Within hybrid DFT (HSE06), ZnGeSe (space group P3m1) is found to have a volume of 19.9 Å³ per atom.

Within DFT (r2SCAN), Sr$_6$Al$_3$GaAs$_8$ (space group P1) is found to have a volume of 27.0 Å³ per atom.

BaMg2TeS2 (space group Immm) was studied in DFT (PBEsol), where its volume equals 25.6 Å³ per atom.

Hf$_4$InC$_2$As (space group P-6m2) was studied in PET-MAD-S 1.6 (machine-learned potential), where its volume equals 16.6 Å³ per atom.

SiN$_2$ (space group Pa-3) was studied in DFT (PBEsol), where its volume equals 7.3 Å³ per atom.

Within r2SCAN+SOC, hexagonal TaB$_2$ is found to have a volume of 9.1 Å³ per atom. In the lab, TaB2 (P6/mmm) shows a volume of 8.98 Å³/atom (diffraction).

Within PET-OMat-S (machine-learned potential), NbMo$_2$ (space group I4/mmm) is found to have a volume of 16.6 Å³ per atom.

OsRh$_4$ (space group C2/m) was studied in DFT (PBEsol), where its volume equals 13.6 Å³ per atom.

Cu$_2$CdSiS$_2$Te$_2$ (space group Fmm2) was studied in DFT (PBEsol), where its volume equals 22.7 Å³ per atom.

Ni<sub>4</sub>PdIrGe<sub>4</sub>Si<sub>2</sub> (space group I4mm) was studied in DFT (r2SCAN), where its volume equals 13.8 Å³ per atom.

Sn$_3$SiSeO$_7$ (space group C2) was studied in DFT (PBEsol), where its volume equals 14.0 Å³ per atom.

Sr3GeO (space group Imma) was studied in DFT (LDA), where its volume equals 24.1 Å³ per atom. When Sr3GeO (Pnma) is measured, the volume is 25.73 Å³/atom (diffraction).

Se$_3$S$_5$ (space group P1) was studied in rev-vdW-DF2, where its volume equals 25.6 Å³ per atom.

Y$_3$AlO (space group R-3m) was studied in hybrid DFT (HSE06), where its volume equals 20.9 Å³ per atom.

ordered Mg$_{0.5}$Zn$_{0.5}$Sc (space group P4/mmm) was studied in PET-OMAD-S (machine-learned potential), where its volume equals 20.3 Å³ per atom.

Within DFT (PBEsol), In2AlGaS4 (space group C2) is found to have a volume of 23.1 Å³ per atom.